Simulation summary

RhScBr6 (space group C2)
functional: HSE06+D3
mean Sc-site bond distance (CN = 6): 2.641 angstrom

SnSr2O2SeS (space group #8)
functional: DFT-r2SCAN
min. optical phonon freq. at Γ (imag. as negative): 82.32 cm⁻¹
average electronic part of the relative permittivity: 4.962
long-wavelength refractive index n∞ averaged over polarisation directions: 2.227

InMgNb4Hf4 (space group #65)
functional: PET-OMat-S (machine-learned potential)
min. optical phonon freq. at Γ (imag. as negative): 73.68 cm⁻¹

Pd3Mn (space group #221), constrained to the MnNi3 lattice
functional: DFT-PBEsol
remark: without LO-TO splitting
highest phonon wavenumber at q = 0 (without LO–TO splitting): 401 cm⁻¹

Al5Ga2As2Sb5 (space group #160), -1.2% [0001] uniaxial strain
functional: DFT-r2SCAN
min. optical phonon freq. at Γ (imag. as negative): 31.30 cm⁻¹

FeMnCo2 (space group #123)
functional: PET-OMat-S (machine-learned potential)
volume: 11.7 Å³ per atom

silver indium ditelluride (AgInTe2) (space group #160)
functional: HSE03
volume: 34.5 Å³ per atom
observed: AgInTe2 (I-42d): volume = 33.02 Å³/atom (diffraction)

PbSn8Si (space group #82), constrained to the Sn8GeSi lattice
functional: DFT-PBEsol
calculated E_gap: 0.00 eV

AlTa3C2 MAX phase, at a pressure of 16 GPa
functional: SCAN
electronic DOS in a window of about ±0.4 eV centered on the Fermi energy: 0.145 states/eV per atom

Ba3SeO6 (space group #148)
functional: DFT-PBEsol
average electron effective mass: 0.61 m₀

ordered CsCuTe0.75Se0.25 (space group #8), -4.5% [100] uniaxial strain
functional: DFT-r2SCAN
volume: 40.3 Å³ per atom

CdSiTeO6 (space group #149)
functional: RPA@r2SCAN
ΔEf: -1.83 eV atom⁻¹

AlScZnSe3Te (space group #1)
functional: r2SCAN0
calculated E_gap: 3.06 eV

ordered Mg1.5Hg0.5MnS3 (space group #156)
functional: vdW-DF
remark: not the ground state; doubtful: it includes the strain energy of another functional's geometry
ΔEf: -1.16 eV atom⁻¹

ZnAu2LaGe (space group #119)
functional: DFT-r2SCAN
electronic DOS in a window of about ±0.2 eV centered on the Fermi energy: 0.399 states/eV per atom
intraband plasma frequency ωp (isotropic average): 4.725 eV
ωp (basal plane): 5.131 eV
Drude plasma energy ħω_p along the c axis: 3.786 eV
(ρλ)_avg over directions: 15.41 10⁻¹⁶ Ω m²
ab-plane ρ × λ: 12.96 10⁻¹⁶ Ω m²

Na2SrI4 (space group C2/m)
functional: DFT-HSE06
calculated E_gap: 4.66 eV

ordered AuMg0.5Zn0.5 (space group #123)
functional: DFT-r2SCAN
min. optical phonon freq. at Γ (imag. as negative): 58.73 cm⁻¹

ordered KRbSe0.5Te0.5 (space group #160)
functional: mBEEF
volume: 45.3 Å³ per atom

Zn3Au2Ni (space group #123)
functional: DFT-r2SCAN
remark: doubtful
intraband plasma frequency ωp (isotropic average): 7.565 eV
ωp (basal plane): 7.911 eV

lithium hexafluoroniobate (LiNbF6) (space group #12)
functional: DFT-r2SCAN
remark: doubtful
average electron effective mass: 7.81 m₀

Ga2Al3As5 (space group I-4m2)
functional: DFT-PBEsol
remark: without LO-TO splitting
highest phonon wavenumber at q = 0 (without LO–TO splitting): 385 cm⁻¹

SrAg2GaS4 (space group I-42m)
functional: MACE-MPA-0 (machine-learned potential)
volume: 22.2 Å³ per atom

Al2RuSc3 (space group #123)
functional: DFT-PBEsol
electronic DOS in a window of about ±0.4 eV centered on the Fermi energy: 0.400 states/eV per atom

SnRhZrLi (space group #216), -0.75% equibiaxial strain in (001)
functional: GW (G0W0@HSE06)
calculated min. direct gap: 2.312 eV